Computed values

| Formula | Symmetry | System | Method | Remark | Result | experimental value |
|---|---|---|---|---|---|---|
| SrZrN2 | I-42d | - | PBEsol | doubtful: the cell is unstable against strain in DFT | c11 210.9 GPa; c12 67.04 GPa; c13 78.27 GPa; c33 67.80 GPa; c44 47.94 GPa | - |
| Ca4Ga6O12S | I-43m | - | HSE06 | - | E_onset (α = 10 μm⁻¹) 5.470 eV; power reflection coefficient at 589 nm 6.793 %; n at 589 nm 1.705; extinction coefficient k at 589 nm 0.000; n at 193 nm 2.123; extinction coefficient k at 193 nm 0.342 | - |
| tetragonal ordered K0.5Na0.5TlCl4 | No. 82 | -3% uniaxial strain along [100] | GLLB-SC | - | average electron effective mass 0.69 m_0 | - |
| Na3BrI2 | Imm2 | - | PBEsol | doubtful | hole effective mass (harmonic mean over directions) 1.942 m_0 | - |
| YTiCu6 | Pmm2 | - | SevenNet-l3i5 (machine-learned potential) | without LO-TO splitting | highest phonon wavenumber at q = 0 (without LO–TO splitting) 253 cm-1 | - |
| monoclinic C28H16N2 | No. 15 | - | HSE06+D3(BJ) | - | V/N 10 Å^3/atom | volume 10.38 Å³/atom (190 K, diffraction) |
| monoclinic InNbO4 | No. 13 | -1% biaxial strain in the (001) plane | MGGAC | doubtful | hole effective mass (harmonic mean over directions) 1.996 m_0 | - |
| monoclinic ordered Ba0.5Ca1.5SnSb2 | No. 5 | at 2 GPa | SevenNet-l3i5 (machine-learned potential) | - | V/N 30 Å^3/atom | - |
| orthorhombic Ni2AuAgIn2 | No. 38 | - | MACE-MPA-0 (machine-learned potential) | without LO-TO splitting | highest phonon wavenumber at q = 0 (without LO–TO splitting) 214 cm-1 | - |
| triclinic In2GeS5 | No. 1 | - | HSE06 | - | density 3.330 g/cm³; ⟨d_NN⟩ 2.276 Å; cell parameter a 6.256 Å; b-axis lattice constant 6.439 Å; c 6.541 Å; Ge-site bond length averaged over the 4 nearest neighbours 2.232 Å | - |
| rhombohedral MgHg2Be2Te5 | No. 160 | - | M06-HF | - | calculated lowest direct bandgap 6.295 eV | - |
| hexagonal SrNiCu4 | No. 187 | - | GAM | - | formation energy 0.1 eV atom⁻¹ | - |
| cubic CoPt7 | No. 225 | +2% biaxial strain in the (001) plane, other dimensions held | PBEsol | - | average in-plane normal stress (+ tensile, − compressive) 10.67 GPa | - |
| Chevrel-phase NpMo6Se8 | R-3 | +1.5% biaxial strain in the (0001) plane | HSE06 | - | net magnetic moment μ 0.2 Bohr magnetons per atom | - |
| orthorhombic CaGe2Te3 | No. 71 | - | r2SCAN | doubtful | average electron effective mass 0.12 m_0 | - |
| Ag5Cu2Au | Amm2 | - | EAM (force field) | doubtful: it relaxed to a cell whose proportions differ from the given one's by over 8% | Voigt–Reuss–Hill shear modulus 34.73 GPa; isotropic Young's modulus in the Voigt–Reuss–Hill (VRH) scheme 94.83 GPa; frequency of the highest optical mode at Γ in the computed cell 193.6 cm-1; relative energy E_rel (reference: Pmm2 ordering) 7.049 meV/atom; isotropic Poisson ratio (VRH) 0.365; speed of sound (longitudinal, polycrystalline) 3.816 km s⁻¹ | - |
| TaP | Cmcm | +2% biaxial strain in the (001) plane | r2SCAN | doubtful: two programs disagree under PBEsol | extinction coefficient k at 589 nm 2.567 | - |
| rhombohedral PbZn4S3Se2 | No. 160 | - | r2SCAN | - | hole effective mass (harmonic mean over directions) 0.494 m_0 | - |
| hexagonal Ti2PBi | No. 194 | on the lattice of Ti2PSb | LDA | - | calculated bandgap 0.0 eV | - |
| rhombohedral BTl3Al3Sb7 | No. 160 | - | SevenNet-l3i5 (machine-learned potential) | - | V/N 31 Å^3/atom | - |
| wolframite-type GaTaO4 | - | -2% biaxial strain in the (010) plane | PBEsol | - | V/N 10 Å^3/atom | - |
| 8H-SiC | - | +3.6% shear strain between [11-20] and [1-100] | CAM-B3LYP | - | E_onset (α = 10 μm⁻¹) 8.608 eV; power reflection coefficient at 589 nm 14.22 %; n at 589 nm 2.211; extinction coefficient k at 589 nm 0.000; n at 193 nm 2.524; extinction coefficient k at 193 nm 0.000 | unstrained SiC (moissanite): refractive index 2.65 (single crystal, synthetic gemstone) |
| Ti3Sn | Cmcm | - | HISS | - | V/N 17 Å^3/atom | - |
| Cd2Zn5S5Se2 | R3m | - | r2SCAN | - | calculated bandgap 1.8 eV | - |
| orthorhombic Co10NiPtAl4 | No. 44 | - | SevenNet-0 (machine-learned potential) | - | V/N 12 Å^3/atom | - |
| monoclinic Ga2Si2S5O | No. 8 | - | PBEsol+D3(BJ) | doubtful: it includes the strain energy of another functional's geometry | formation energy -0.9 eV atom⁻¹ | - |
| monoclinic Sn6H18F2N2Pd | No. 12 | - | rVV10 | - | V/N 15 Å^3/atom | - |
| cubic Mn3Sn | No. 225 | - | rVV10 | not the ground state; doubtful | density of states within about 0.2 eV of the Fermi energy 0.792 states/eV per atom; Fermi-surface average of v_F 1.641 10⁵ m/s; spin polarization around the Fermi energy 97.10 %; maximum spin magnetic moment on a single atom 3.021 Bohr magnetons; E_MAE (easy axis > 0) 0.000 meV/atom; magnetocrystalline anisotropy constant K (K > 0 for an easy axis) 0.000 MJ/m³ | Mn3Sn (P63/mmc): ordered moment 2.54 μB (single crystal, for Mn, single-crystal neutron diffraction at 300 K) |
| cubic Ir7Ni | No. 225 | - | LDA | - | V/N 14 Å^3/atom | - |
| orthorhombic PSF3 | No. 31 | at 4 GPa | HSE06+D3 | - | calculated bandgap 6.1 eV | - |
| Sr3Fe2CuO8 | Pmmm | - | CHGNet 0.3.0 (machine-learned potential) | - | V/N 13 Å^3/atom | - |
| Pd2Co3Pt2Ni | I-4m2 | - | PET-OMat-S (machine-learned potential) | - | V/N 13 Å^3/atom | - |